{"compound": "ZnSiO3", "space_group": "Imm2", "system": "neutral Si vacancy (site 2 of 2), 30-atom cell", "method": "GGA-PBEsol", "average displacement of first-nearest-neighbor atoms away from the defect site [Å]": 0.220, "largest host-atom relaxation distance [Å]": 0.976}
{"compound": "ordered W₀.₅Mo₀.₅S₂", "space_group": "R3m, No. 160", "system": "As replacing S (site 3 of 4), 1 in every 16 substituted", "method": "PBE+D3(BJ)", "a [Å]": 3.172, "c-axis length [Å]": 35.40, "average of the 3 shortest interatomic distances from the doping site [Å]": 2.525, "volume change per atom [%]": -0.802}
{"compound": "AuInTe₂", "space_group": "P3m1, No. 156", "method": "DFT-LDA", "average DOS within approximately ±0.2 eV of the Fermi level [states/eV per atom]": 0.228}
{"compound": "pyrite-type RuS2", "space_group": "Pa-3", "method": "HSE06@PBE", "theoretical largest energy gap near the Fermi level [eV]": 1.689, "theoretical gap between the highest occupied and lowest unoccupied levels [eV]": 1.689, "experiment": "band gap 1.38 eV"}
{"compound": "ZrVS₄", "space_group": "P6̄m2, No. 187", "system": "+1% biaxial strain in the (0001) plane", "method": "optB86b-vdW", "average DOS within approximately ±0.4 eV of the Fermi level [states/eV per atom]": 0.436, "near-E_F spin polarization [%]": -14.25, "maximum site-projected spin moment [μB]": 0.763}
{"compound": "BiSb₃Te₆", "space_group": "Cm, No. 8", "system": "neutral Sb interstitial, 30-atom simulation cell", "method": "DFT-LDA", "average DOS within approximately ±0.4 eV of the Fermi level [states/eV per atom]": 0.269}
{"compound": "Ge3Si3N8", "space_group": "Pm", "system": "In substituting for Ge (site 3 of 3), 1 in 6", "method": "GGA-PBEsol", "a [Å]": 7.914, "unit cell dimension b [Å]": 3.017, "c-axis length [Å]": 7.917, "average of the 4 shortest interatomic distances from the doping site [Å]": 2.019, "volume change per atom [%]": 3.377}
{"compound": "gold(I) bromide (AuBr)", "space_group": "Fddd, No. 70", "system": "S replacing Br, doped with 6.25% sulfur and biaxially strained by +2% in the (110) plane", "method": "HSE06+D3(BJ)", "theoretical largest energy gap near the Fermi level [eV]": 1.677, "theoretical gap between the highest occupied and lowest unoccupied levels [eV]": 1.407, "net magnetic moment of the simulation cell (spin only) [μB]": 1, "maximum site-projected spin moment [μB]": 0.448}
{"compound": "In2Ga2AlP5", "space_group": "R3m", "method": "GGA-PBEsol", "direction-averaged hole mass m_h (harmonic mean) [m_e]": 0.237, "G_VRH [GPa]": 40.87, "Hill Young's modulus E_H [GPa]": 104.0, "single-crystal elastic constant C11 [GPa]": 136.4, "single-crystal elastic constant C12 [GPa]": 47.71}
{"compound": "TiNiSi₄", "space_group": "R3̄m, No. 166", "system": "Al replacing Ni, 1 in every 4 substituted", "method": "GGA-PBE", "remark": "doubtful: it includes the strain energy of another functional's geometry", "substitutional energy [eV]": 2.86}
{"compound": "Nb₂VC₃", "space_group": "Immm, No. 71", "method": "PET-MAD-S 1.6 (machine-learned potential)", "G_VRH [GPa]": 158.1, "Hill Young's modulus E_H [GPa]": 392.5, "highest zone-center phonon frequency of the computed cell [cm-1]": 630.5, "mixing enthalpy with respect to Fm3̄m NbC and Fm3̄m VC [meV atom⁻¹]": 25.16, "Poisson's ratio from the Hill-averaged bulk and shear moduli": 0.241, "longitudinal sound velocity v_l (polycrystalline) [km/s]": 8.062}
{"compound": "Mn₃In", "space_group": "P6̄m2, No. 187", "method": "r2SCAN meta-GGA", "average DOS within approximately ±0.4 eV of the Fermi level [states/eV per atom]": 0.768, "near-E_F spin polarization [%]": 3.27, "maximum site-projected spin moment [μB]": 3.412}
{"compound": "WSeTe", "space_group": "P3̄m1, No. 164", "system": "atomically thin sheet, 1-layer", "method": "HSE06@PBE", "remark": "doubtful", "E_vac − E_VBM [eV]": 4.77}
{"compound": "Sr₃Hf₂TaO₉", "space_group": "P4/mmm, No. 123", "method": "GGA-PBEsol", "remark": "doubtful: the average over energy may be far from the value at the Fermi level itself, and can even change the other way", "average DOS within approximately ±0.4 eV of the Fermi level [states/eV per atom]": 0.141}
{"compound": "ordered K₀.₅Na₀.₅Ta₀.₅Nb₀.₅O₃", "space_group": "Pmm2, No. 25", "method": "GGA-PBE", "V/N [Å3/atom]": 12.9}
{"compound": "fluorite-type PtAl2", "space_group": "Fm-3m", "system": "neutral Pt vacancy, 48-atom cell", "method": "LAK", "remark": "doubtful", "average DOS within approximately ±0.4 eV of the Fermi level [states/eV per atom]": 0.358}
{"compound": "ordered W₀.₅Mo₀.₅O₃", "space_group": "Pmn2₁, No. 31", "method": "rev-vdW-DF2", "electron band mass [m_e]": 0.77}
{"compound": "aluminum vanadate (AlVO₄)", "space_group": "I4̄m2, No. 119", "system": "Pb replacing Al, 1 in every 5 substituted", "method": "GGA-PBE", "theoretical gap between the highest occupied and lowest unoccupied levels [eV]": 0.000}
{"compound": "ordered SnSe₁.₂₅S₀.₇₅", "space_group": "Cm, No. 8", "method": "MACE-MPA-0+D3(BJ) (machine-learned potential)", "formation energy per atom [eV per atom]": -0.46}
{"compound": "Ga₂AlP₃", "space_group": "Imm2, No. 44", "system": "S replacing P (next to 1 Al and 3 Ga), S doping level: 16.7%", "method": "r2SCAN meta-GGA", "a [Å]": 3.888, "unit cell dimension b [Å]": 11.49, "c-axis length [Å]": 5.479, "average of the 4 shortest interatomic distances from the doping site [Å]": 2.438, "volume change per atom [%]": 0.340}
{"compound": "Hf2CSn MAX phase", "space_group": "P63/mmc", "system": "neutral Sn-on-Hf antisite, 32-atom cell", "method": "r2SCAN meta-GGA", "average displacement of first-nearest-neighbor atoms away from the defect site [Å]": 0.081, "largest host-atom relaxation distance [Å]": 0.090}
{"compound": "orthorhombic silicon diselenide", "system": "neutral Se interstitial, biaxially strained by +1.5% in the (100) plane, supercell of 36 atoms, selenium-rich", "method": "PBEsol+D3(BJ)", "remark": "doubtful: it includes the strain energy of another functional's geometry", "ΔE_f [eV]": 0.31}
{"compound": "ordered CdS₀.₇₅Se₀.₂₅", "space_group": "Cm, No. 8", "method": "GLLB-SC", "theoretical minimum direct band gap [eV]": 1.967}
{"compound": "(112̄0)-oriented wurtzite indium antimonide surface", "space_group": "P6₃mc, No. 186", "system": "film 9.4 angstroms in thickness", "method": "GGA-PBE", "conduction band minimum below the vacuum level [eV]": 3.84, "experiment": "InSb (F-43m): electron affinity 4.59 eV (300 K)"}
{"compound": "cadmium hafnate (CdHfO₃)", "space_group": "R3c, No. 161", "system": "Ta replacing Hf, 1 in every 6 substituted", "method": "GGA-PBEsol", "a [Å]": 5.551, "c-axis length [Å]": 14.13, "average of the 6 shortest interatomic distances from the doping site [Å]": 2.002, "volume change per atom [%]": -0.293}
{"compound": "AgAuO", "space_group": "Cmme, No. 67", "system": "neutral O vacancy, 24-atom simulation cell", "method": "HSE06@PBE", "theoretical largest energy gap near the Fermi level [eV]": 1.853, "theoretical gap between the highest occupied and lowest unoccupied levels [eV]": 1.853}
{"compound": "Nb2VSn", "space_group": "Ama2", "system": "(010) surface, 7.3 Å film", "method": "GGA-PBE", "surface energy γ [J/m²]": 2.00}
{"compound": "B20 nickel monosilicide", "method": "CHGNet 0.3.0 (machine-learned potential)", "V/N [Å3/atom]": 11.5, "experiment": "NiSi (Pnma): volume 12.15 Å³/atom (diffraction)"}
{"compound": "(1 0 0)-oriented Au₃In surface", "space_group": "Pmmn, No. 59", "system": "film 7.1 angstroms in thickness", "method": "revPBE+D3", "theoretical band gap E_g [eV]": 0.00}
{"compound": "byströmite (magnesium antimonate)", "method": "GGA-PBEsol", "G_VRH [GPa]": 96.25, "Hill Young's modulus E_H [GPa]": 243.7, "single-crystal elastic constant C11 [GPa]": 229.6, "single-crystal elastic constant C12 [GPa]": 144.8, "single-crystal elastic constant C13 [GPa]": 113.0, "single-crystal elastic constant C33 [GPa]": 378.9}
{"compound": "(0 1 0)-oriented ordered CsK₀.₅Rb₀.₅S₃ surface", "space_group": "Cm, No. 8", "system": "film 15.3 angstroms in thickness", "method": "r2SCAN meta-GGA", "conduction band minimum below the vacuum level [eV]": 2.89}
{"compound": "(1 0 0)-oriented Ag₂HgSiTe₄ surface", "space_group": "I4̄2m, No. 121", "system": "film 12.6 angstroms in thickness", "method": "r2SCAN meta-GGA", "E_vac − E_VBM [eV]": 5.61}